Ge₇Si (P3m1), manganese incorporated on the silicon sublattice, 1 in 4 by SCAN (remark: doubtful: it includes the strain energy of another functional's geometry) → substitution energy 1.07 eV
cupric oxide (CuO), (101)-cut slab, about 8 Å thick, with S for the outermost O by PBE → net moment 0.05 μB per atom
hafnium zirconium oxide Hf₃ZrO₈ (P2₁) by PBE → mean electron mass 1.35 electron masses
Ga₂TeSe (R3m), nanosheet, 2 layers by HSE06@PBE → computed band gap 1.63 eV [measured: GaTe0.5Se0.5 (alloy, monoclinic, C2/m): band gap = 1.8 eV (nanostructure, photoluminescence)]
MnP-type PdSi (Pnma), Sb substituting for Si, 1 in 16 by PET-OMat-S (machine-learned potential) → substitution energy 0.89 eV
Na₄Ni₂AlGaF₁₄ (C2/m) by optB88-vdW (remark: not the ground state) → net moment 0.18 μB per atom
Al2InGaTeSe3 (Cm) by PBE+D3(BJ) → volume 27.1 Å³ per atom
BaSr₂ZrTi₂O₉ (P-3m1) by PBEsol → energy of formation -3.30 eV per atom
indium niobate (InNbO₄) (P2/c), (001) surface plane, 5.2 Å film by PBE0@PBE → ionization potential 8.60 eV
titanium tantalum niobium carbide Ti₂Ta₃Nb₂C₇ (R3m), boron incorporated on the carbon sublattice (site 3 of 7), 14.3% B by PBE → density of states within about 0.4 eV of the Fermi level 0.309 states/eV per atom
Ga₄Al₄N₄As₃P (R3m) by MACE-MPA-0 (machine-learned potential) → volume 16.5 Å³ per atom
tetragonal lanthanum dicarbide(001), 13.1 Å film by LDA → density of states within about 0.2 eV of the Fermi level 0.304 states/eV per atom
VHfZrNbO₈ (I-4) by PBEsol → energy of formation -2.98 eV per atom
Ti3MoAl8 (Imm2), neutral Al vacancy (site 7 of 8), 24-atom cell by PBEsol → density of states within about 0.4 eV of the Fermi level 0.563 states/eV per atom
HfZrSi₂O₈ (I-4), indium incorporated on the silicon sublattice (site 1 of 2), 1 in 4 by PBE (remark: doubtful) → net spin moment of the cell 0.999 μB
MgZnSi₂O₆ (R3) by PBE → computed band gap 4.31 eV